* TiMo₂VS₈ in P-6m2, no. 187: DFT (LDA) net magnetic moment 0.0 μB per atom
* LaMnSi₂ in Cmcm, no. 63: DFT (PBE) net magnetic moment 0.5 μB per atom [experiment: saturation moment per atom = 0.45 μB (powder, 4.2 K, magnetisation extrapolated to infinite field)]
* CsFeZrF₇ in Cmcm, no. 63: PBE+U net magnetic moment 0.4 μB per atom
* DyAlO3 in R-3c: r2SCAN+rVV10 net magnetic moment 1.0 μB per atom
* AgEuHfWO6 in F-43m: DFT (r2SCAN) net magnetic moment 0.7 μB per atom
* SrPbNd₄O₈ in Amm2, no. 38: hybrid DFT (HSE06) net magnetic moment 0.9 μB per atom
* Cs2MnTe2 in Ibam, -4.5% uniaxial strain along [010], other dimensions held: hybrid DFT (HSE06) net magnetic moment 1.0 μB per atom
* Na2FeSnO4 in Pmn21: PBE+U net magnetic moment 0.5 μB per atom
* Hf₃VS₈ in P-3m1, no. 164, (0001)-plane biaxial strain: -2%: LDA+U net magnetic moment 0.1 μB per atom
* hexagonal Laves phase NbFe₂, (0001)-plane biaxial strain: +2%: DFT (PBE) net magnetic moment 0.8 μB per atom
* CdCo₂Zn₇O₁₀ in P3m1, no. 156: PBE+U net magnetic moment 0.3 μB per atom
* Mn₃Fe₄Co in C2/m, no. 12, uniaxially strained by +2% along [100], zero transverse strain: DFT (PBEsol) (remark: doubtful) net magnetic moment 1.7 μB per atom
* W2Rh3Co3 in Amm2, +2% uniaxial strain along [001]: DFT (PBEsol) net magnetic moment 0.2 μB per atom
* cubic LaFeO₃ in Pm-3m, no. 221, pressurized to 2 GPa: LAK net magnetic moment 1.0 μB per atom [experiment: LaFeO3 (orthorhombic perovskite, Pnma) at ambient pressure: saturation moment per atom = 0.0088 μB (single crystal, in a saturating field, weak ferromagnetic moment of canted antiferromagnet)]
* tetragonal FeTe in P4/nmm, no. 129: WC net magnetic moment 1.0 μB per atom
* TiVCu₃Cd₃ in P4mm, no. 99, in the TiVCu₃In₃ lattice: DFT (PBE) net magnetic moment 0.1 μB per atom